First-principles data

compound & symmetry & system & method & remark & ionization energy [eV] & measured \\
\hline
gallium(III) phosphide (GaP) & #166 & (11$\bar{2}$0) slab, 5.8 Å thick layer & PBE+D3(BJ) & - & 4.9 & GaP (F-43m): ionisation energy 5.86 eV \\
wurtzite gallium(III) nitride (10$\bar{1}$0) surface & - & 5.6 Å thick layer & revPBE+D3(BJ) & - & 5.6 & GaN (P63mc): ionisation energy 7.5 eV (p-type; sum of electron affinity and band gap) \\
beta-potassium bismuth sulfide (10$\bar{1}$0) surface & - & 4.8 Å thick layer & PBE+D3 & - & 3.8 & - \\
Al$_{6}$As$_{5}$P (10$\bar{1}$0) surface & #157 & 6.0 Å thick layer & HSE06 hybrid DFT & - & 6.0 & - \\
indium(III) sulfide (In$_{2}$S$_{3}$) & #167 & (0001) slab, 8.9 Å thick layer & HSE06@PBE & - & 7.5 & - \\
InBNSb (11$\bar{2}$0) surface & #160 & 3.6 Å thick layer & DFT (PBEsol) & - & 4.8 & - \\
rock-salt cesium chloride (001) surface & - & 3.4 Å thick layer & DFT (PBEsol) & - & 5.7 & CsCl (Pm-3m): ionisation energy 7.71 eV (photoelectric threshold) \\
InAl$_{2}$GaAs$_{3}$Sb (010) surface & #8 & 4.2 Å thick layer & DFT-LDA & - & 5.4 & - \\
NbNO (100) surface & #109 & 5.9 Å thick layer & DFT (PBE) & - & 6.2 & - \\
silicon diselenide (SiSe$_{2}$) & #122 & (110) slab, 12.1 Å thick layer & AM05 & - & 6.1 & - \\
In3As2Sb & I-4m2 & (100) surface, 4.4 Å film & r2SCAN meta-GGA & - & 5.0 & - \\
GaS & P-6m2 & sheet, 4 layers & HSE06@PBE & - & 6.2 & GaS (P63/mmc): ionisation energy 6.5 eV (ultraviolet photoemission in ultrahigh vacuum) \\
zinc telluride (ZnTe) & #216 & (110) slab, 4.4 Å thick layer & DFT (PBE) & - & 5.4 & ionisation energy 5.76 eV ((110) face) \\
WMoO6 & Pmn21 & sheet, 1 layer & r2SCAN+rVV10 & doubtful & 8.5 & - \\
Sc$_{2}$CO (11$\bar{2}$0) surface & #187 & 7.5 Å thick layer & DFT (PBEsol) & - & 2.9 & - \\
zinc-blende aluminum arsenide (110) surface & - & 4.1 Å thick layer & PBE+D4 & - & 5.8 & AlAs (F-43m): ionisation energy 6 eV \\